DFT results

r²SCAN gives Au4Sr2Ba5 (C2/m, no. 12) a volume per atom of 39.7 Å³ per atom. r²SCAN gives Ag3Pt5 (Amm2, no. 38) a volume per atom of 15.9 Å³ per atom. r²SCAN gives Be3As2O8 (C2/c, no. 15) a volume per atom of 10.6 Å³ per atom. r²SCAN gives Zn4Au2Y3 (C2/m, no. 12) a volume per atom of 20.3 Å³ per atom. Measurements on Mo2N (I41/amd) find a volume of 11.76 Å³/atom (diffraction). r²SCAN gives Mo2N (P6_3/mmc, no. 194) a volume per atom of 12.0 Å³ per atom. r²SCAN gives IrRh4 (I4/m, no. 87) a volume per atom of 13.8 Å³ per atom. r²SCAN predicts that GaRh2Y6 (Immm, no. 71) has a volume per atom of 25.5 Å³ per atom. r2SCAN+rVV10 predicts that SnRb2TeS5 (Cmc2_1, no. 36) has a volume per atom of 29.1 Å³ per atom. r2SCAN+U+rVV10 gives MgFe2Cl8 (C2/m) a volume per atom of 25.7 Å³ per atom. r2SCAN+U predicts that RhCuTeO6 (C2/c, no. 15) has a volume per atom of 11.1 Å³ per atom. r2SCAN+rVV10 predicts that C7H12O10SZn (Cc, no. 9) has a volume per atom of 9.4 Å³ per atom. r2SCAN+rVV10 gives Ag4Ba4Si2Te9 (Pbam, no. 55) a volume per atom of 31.8 Å³ per atom.